First-principles data

crystal	symmetry	system	functional	remark	result	observed
In7P4As3	R3m	-	PBEsol	-	formation energy -0.19 eV per atom	-
rock salt cadmium(II) selenide	-	-1.5% strain applied along the [001] axis	AM05	-	density of states within about 0.2 eV of the Fermi level 0.299 states/eV per atom; mean Fermi velocity 4.118 10⁵ m/s; energy relative to the unstrained cell 1.625 meV/atom; uniaxial stress, positive in tension -1.517 GPa	-
L12 Cu3Au	-	-	OFR2	-	volume 12.8 Å³ per atom	volume 13.08 Å³/atom (diffraction)
K2ScH5	P4/mmm	-	PBEsol	-	elastic constant C13 5.33 GPa; elastic constant C33 63.58 GPa; elastic constant C44 6.66 GPa; Poisson's ratio (Hill average) 0.251; longitudinal speed of sound in a polycrystal 4.446 km/s; transverse speed of sound in a polycrystal 2.562 km/s	-
Ni3TaSi5	Imm2	-	MS-PBEl	doubtful: it includes the strain energy of another functional's geometry	formation energy -0.25 eV per atom	-
TaRuPb2O6	P4/mmm	-	TPSS	-	volume 13.0 Å³ per atom	-
NiTl2Cl5	I4mm	-	PBEsol	-	lowest optical phonon at the zone centre (negative if imaginary) 12.82 cm⁻¹	-
MgTaAg6	P4/mmm	-	PBEsol	-	density 10.38 g/cm³; mean distance to the nearest neighbour 2.875 Å; lattice constant a 4.068 Å; lattice constant c 8.244 Å; mean distance from the Ag site to its 12 nearest neighbours 2.889 Å	-